DFT results

Hf$_{6}$Nb$_{2}$WIn$_{3}$ in Cmmm / DFT-r2SCAN / bulk modulus 123 GPa
UNI in P4/nmm / r²SCAN+D3(BJ) / V/N 24 Å3/atom [measured: volume 24.43 Å³/atom (diffraction)]
MgCd3S2Se2 in Pm / PBEsol+U / V/N 26 Å3/atom
CaInO$_{6}$I in P312 / DFT-PBEsol / Debye temperature (elastic) 410.0 K
PbSnSSe in P2/m, +0.8% biaxial strain in the (010) plane / DFT-r2SCAN / lattice constant a 7.407 Å / lattice parameter b 4.216 Å / lattice constant c 7.410 Å / theoretical density 6.652 g/cm3 / average nearest-neighbor distance 2.987 Å / shortest S–neighbor distance in the first coordination shell 2.970 Å
ordered Ga$_{0.75}$Al$_{0.25}$As$_{0.75}$P$_{0.25}$ in R3m / evGW0@r²SCAN / theoretical band gap 1.9 eV
Mg2Si in P4/nmm / vdW-DF3-opt1 / E$_{form}$ -0.1 eV atom⁻¹ [measured: Mg2Si (Fm-3m): formation enthalpy -67 kJ/mol, or -0.23 eV/atom]
ordered MgS$_{0.5}$Se$_{0.25}$Te$_{0.25}$ in Amm2 / PET-OMat-S+D3(BJ) (machine-learned potential) / Voigt–Reuss–Hill shear modulus 13.76 GPa / polycrystalline Young's modulus (Hill) 37.81 GPa / Voigt-Reuss-Hill Poisson ratio ν$_{VRH}$ 0.374 / speed of sound (longitudinal, polycrystalline) 4.787 km s⁻¹ / polycrystalline transverse sound velocity 2.145 km s⁻¹ / Debye temperature (elastic) 244.6 K
CsAuMgTe$_{2}$ in Cmme / r²SCAN+rVV10 / V/N 35 Å3/atom
NbTa3CN3 in P3m1 / DFT-r2SCAN / theoretical density 13.08 g/cm3 / average nearest-neighbor distance 2.217 Å / lattice constant a 2.966 Å / lattice constant c 11.50 Å / ⟨d⟩ from the Ta site to its 6 NNs 2.230 Å
ordered MgSe$_{0.5}$Te$_{0.5}$ in P3m1 / DFT-r2SCAN / theoretical band gap 2.4 eV
MgZnSn2O6 in R3 / DFT-r2SCAN (remark: without LO-TO splitting) / top zone-centre optical mode 636 1/cm
La$_{2}$IrNi in R3m / HSE06+D3(BJ) / E$_{form}$ -0.4 eV atom⁻¹
ordered Mg$_{0.5}$Zn$_{0.5}$O in Cmmm, biaxially strained by -0.5% in the (001) plane / PBEsol+D3(BJ)+U / V/N 12 Å3/atom
TiNb$_{4}$CN$_{4}$ in P3m1 / DFT-PBEsol / C33 799.8 GPa / C44 152.6 GPa / Voigt-Reuss-Hill Poisson ratio ν$_{VRH}$ 0.250 / speed of sound (longitudinal, polycrystalline) 8.556 km s⁻¹ / polycrystalline transverse sound velocity 4.938 km s⁻¹ / Debye temperature (elastic) 744.0 K [measured: TiNb4CN4 (alloy, Fm-3m): Poisson's ratio 0.24 (sound velocity)]
ordered In$_{0.75}$Al$_{0.25}$As in Pmm2 / HISS / theoretical minimum direct energy gap 1.353 eV